## ScVNb2O8 (C222), at the lattice parameters of ScAlNb2O8
HSE06 results
highest spin magnetic moment among all atomic sites: 1.791 μ_B

## CdFeTe2 (P-4m2), +3% biaxial strain in the (001) plane
GGA-PBEsol results
highest spin magnetic moment among all atomic sites: 3.152 μ_B

## Hf3VO8 (P-4m2)
HSE06 results
highest spin magnetic moment among all atomic sites: 0.875 μ_B

## Li4Cr3MnO8 (P-1)
PBE+U results
highest spin magnetic moment among all atomic sites: 3.840 μ_B

## thortveitite-type Mn2P2O7, under biaxial strain of +1% in the (100) plane, other dimensions fixed
HSE06 results
highest spin magnetic moment among all atomic sites: 4.603 μ_B

## MgCo2Mn2O8 (Imm2)
r²SCAN results
highest spin magnetic moment among all atomic sites: 2.970 μ_B

## BaNi2PAs (P4mm), opposite spins on successive (100) layers
TPSS results
highest spin magnetic moment among all atomic sites: 0.000 μ_B

## CdMnSe2 (Cm)
revTPSS results
highest spin magnetic moment among all atomic sites: 4.187 μ_B

## Na4MnSiF12 (R-3m)
GGA-PBEsol results
highest spin magnetic moment among all atomic sites: 2.689 μ_B

## perovskite RbMnF3 (Pm-3m)
r²SCAN results
highest spin magnetic moment among all atomic sites: 4.572 μ_B

## V2Sn2S7Se (P3m1)
PBE+D3(BJ) results
highest spin magnetic moment among all atomic sites: 1.101 μ_B

## Cs2AgNiF6 (R-3m)
PBE+U results
highest spin magnetic moment among all atomic sites: 1.830 μ_B

## Na2CoRe2O8 (P-1)
r²SCAN results
highest spin magnetic moment among all atomic sites: 2.250 μ_B

## Ba4Mn3F14 (P-62m)
PBE+U results
highest spin magnetic moment among all atomic sites: 4.670 μ_B

## KMnF3 (P4/mmm)
GGA-PBEsol results
highest spin magnetic moment among all atomic sites: 4.528 μ_B
measured: KMnF3 (Pnma): ordered moment = 4.8 μB (for Mn, 10 K, neutron powder diffraction)

## FeSnF4 (Cmmm), at the lattice parameters of FeCoF4
GGA-PBE results
highest spin magnetic moment among all atomic sites: 3.180 μ_B